First-principles data

Calculations on Sn2S3Se [C2/m] with r2SCAN+rVV10 yield a formation energy of -0.55 eV atom⁻¹. Calculations on Ag₂K₂SeTe [P-6m2, #187] with SCAN+rVV10 yield a formation energy of -0.74 eV atom⁻¹. With optB88-vdW, we obtain for Sc2PdCu [P4/mmm] a formation energy of -0.66 eV atom⁻¹. Calculations on C₂Na₂Pd [P-3m1, #164] with HSE12s yield a calculated minimum vertical band gap of 1.853 eV. In experiments on it, the smallest direct gap is 2.09 eV (powder, diffuse reflectance).